Simulation summary

We ran DFT (r2SCAN) on HfV2O7 (Pa-3) and found that its shear modulus μ is 34 GPa and its Young's modulus of elasticity is 89 GPa. When HfV2O7 (Pa-3) is measured, the Young's modulus is 73 GPa (film, nanoindentation). When Al7HfO48Ta16 (Fmmm) is calculated with r²SCANh, the volumetric mass density is 8.61 g/cm³ and the decomposition energy ΔEd (compound minus competing phases) is 47 meV per atom. When LiO2Ta (P63/mmc) is calculated with DFT (r2SCAN), the bulk modulus is 169 GPa. We ran DFT (r2SCAN) on CdO4Pd3 (Pm-3n) and found that its net magnetization is 0.00 Bohr magnetons per atom. When AgBHg2S4 (Pmn21) is calculated with r²SCAN+rVV10, the bulk modulus is 71 GPa. When C27Hf18OTi9 (C2/m) (no spin) is calculated with DFT (r2SCAN), the atomic volume is 11.7 Å³ per atom. We ran DFT (r2SCAN) on Ga2Pt5Zn (Cmmm) and found that its volumetric mass density is 16.68 g/cm³, its decomposition energy ΔEd (compound minus competing phases) is 2 meV per atom, its crystal binding energy relative to isolated atoms is 5.03 eV/atom and its D(EF) is 0.14 per eV per atom. We ran hybrid DFT (HSE06) on Cu15Mo8O32Ti (P1) and found that its calculated band gap Eg is 1.54 eV. When Cu47MgSn16 (Cm) is calculated with DFT (r2SCAN), the volumetric mass density is 8.99 g/cm³, the decomposition energy ΔEd (compound minus competing phases) is 39 meV per atom, the crystal binding energy relative to isolated atoms is 3.67 eV/atom and the D(EF) is 0.25 per eV per atom. When the (115) surface of Ni15PdAl4 (P4/mmm) (slab: large) is calculated with learned potential, on a structure that it relaxed and DFT didn't, the H2O adsorption energy E_ads by machine-learned force field (MLFF-optimised geometry, not re-optimised with DFT) is -0.42 eV, the NH3 adsorption energy E_ads by machine-learned force field (MLFF-optimised geometry, not re-optimised with DFT) is -0.89 eV and the E_ads(H2O) − E_ads(NH3) (MLIP energies, MLIP-relaxed geometry, no DFT relaxation) is 0.47 eV. We ran DFT (r2SCAN) on Ba2O5Sc2 (Pbam) and found that its position of the hole polaron level relative to the valence band edge is 1.35 eV, its stabilisation energy of the self-trapped hole relative to the delocalised hole is 0.51 eV and its depth of the small hole polaron state localised on oxygen is 1.35 eV. When the (010) surface of Ta3O6N (Cm) (against: GaAs) is calculated with r²SCAN+rVV10 (remark: a learned potential puts a cut that couldn't be used 0.17 J/m² lower), the ionization potential (semilocal DFT) is 6.96 eV and the EA (semi-local DFT) is 4.58 eV. When N5YZr4 (I4/m) is calculated with DFT (r2SCAN) (remark: 100% if the elements aren't told apart), the relative area of the most exposed facet family in the Wulff construction is 66 %. When a F interstitial (F(i)) in N8Sc5Zr3 (R-3m) is calculated with DFT (r2SCAN), the binding energy Eb of one inserted F atom is 0.92 eV, the volume occupied by a single inserted F atom is 12.1 Å^3 and the net cell magnetic moment change ΔM for one added F atom is 0.00 μB. We ran RPBE on the (001) surface of Ni5YZn7 (Imm2) and found that its H adsorption energy (RPBE) is -0.49 eV, its S adsorption energy (RPBE) is -2.00 eV and its RPBE adsorption energy difference E_ads(H) − E_ads(S) is 1.52 eV. We ran DFT (r2SCAN) on the (210) surface of Be2MoTa2 (P4/mbm) and found that its surface energy per unit area is 3.13 J/m2. When CuGaSeTe (I212121) is calculated with an optimally tuned hybrid (PBE-based), the tuned short-range exact-exchange admixture is 26.8 % and the WF spread Ω for the orbital used to tune the hybrid is 0.77 Å². We ran RPBE on the (110) surface of BiPdS (P213) and found that its surface energy per unit area is 0.44 J/m2. We ran DFT (r2SCAN) on chalcopyrite CuAlS2 (I-42d) and found that its bulk modulus is 88 GPa. In the lab, it shows a bulk modulus of 94 GPa (chalcopyrite). We ran DFT (r2SCAN) on AuNSc3 (Imma) and found that its formation energy from the elements is -1.33 eV/atom. When FGaO (P41212) (ion: Cu, by: interstitial, directions: 1) is calculated with r²SCAN (on a learned potential's structures, which DFT didn't relax again where its forces were small, with any size correction from that potential's own relaxations), the copper interstitial migration energy along the most favorable pathway is 0.069 eV. When As2F12Pd (P-1) is calculated with r²SCAN+rVV10, the formation energy from the elements is -2.14 eV/atom. We ran r²SCAN, averaged at 300 K, over all directions on S4SiSr2 (P21/m) and found that its average effective mass of holes is 1.34 m_0. We ran r²SCANh on As16Be7Sn8Zn (I-4) and found that its atomic volume is 22.4 Å³ per atom. When the (112) surface of N2Zr5 (C2/c) is calculated with DFT (r2SCAN), the surface energy per unit area is 1.87 J/m2. We ran r²SCAN+rVV10 on the (11-1) surface of Zr5S2 (C2/c) and found that its surface energy per unit area is 1.72 J/m2. We ran r²SCAN+rVV10 on the (01-12) surface of W(N3)6 (P-3) (remark: perhaps lowered by a distortion) and found that its surface energy per unit area is 0.13 J/m2. When N on O's site in Bi2(SeO3)2(SeO4) (C2/c) is calculated with the study of a defect (r²SCAN, along one configuration coordinate), the Huang–Rhys parameter S of the defect center is 15.2 and the room-temperature linewidth of the acceptor emission band is 0.693 eV. We ran NEVPT2 on Bi2Ga4O9 (Pbam) and found that its E(⁴T_2) of Cr³⁺ is 2.226 eV and its ⁴A2→⁴T1(F) transition energy of Cr³⁺ is 3.25 eV. When Cs8Mg3Hg(SeO4)8·24H2O (P-1) is calculated with DFT (r2SCAN), the volumetric mass density is 3.11 g/cm³, the decomposition energy ΔEd (compound minus competing phases) is 0 meV per atom and the crystal binding energy relative to isolated atoms is 3.67 eV/atom. We ran PBE0 on F48GeK8Li8Pb7 (P312) and found that its calculated band gap Eg is 6.70 eV. We ran DFT (r2SCAN) on Mo9Se11 (Cmcm) and found that its atomic volume is 22.3 Å³ per atom. In experiments on Mo9Se11 (P63/m), the volume is 23.29 Å³/atom (293 K, diffraction).